Task: estimate the r²SCAN result for Ag2 Al1 In1 O4 (P-3m1, no. 164).
Answer: volume per atom 12.8 Å3/atom

Q: What does r²SCAN give for an Al1 Cu4(110) slab (P213, no. 198)?
A: The γ_surf is 1.69 J m⁻².

Task: estimate the r²SCAN result for a Ga1 Gd3 O6(221) slab (Cmc21, no. 36) (remark: may be polar).
Answer: γ_surf 1.19 J m⁻²

Q: What does r²SCAN give for the (11-20) surface of YCo(CN)6 (P63/mmc) (no spin)?
A: The γ_surf is 0.79 J m⁻².

Task: estimate the r2SCAN+U result for F6 K2 Mg1 Ni1 (Fm-3m, no. 225).
Answer: calculated min. direct gap 5.37 eV

Task: estimate the r2SCAN+rVV10 result for orthorhombic ZnSnN2 (Pna21, no. 33).
Answer: formation energy from the elements -0.15 eV atom⁻¹

Q: What does G0W0@r2SCAN give for Cd1 Cs1 Se3 Y1 (Cmcm, no. 63)?
A: The calculated G0W0 band gap is 3.74 eV.
When it is measured, the optical gap is 2.54 eV (for light along the 11.1 Å axis, at an unstated temperature, by optical absorption, on a single crystal).

Q: What does r2SCAN+U+rVV10 give for Ca1 I12 Mn5 (C2/m, no. 12)?
A: The volumetric mass density is 4.85 g cm⁻³ and the signed distance to the hull of all other phases (positive above) is 7 meV atom⁻¹.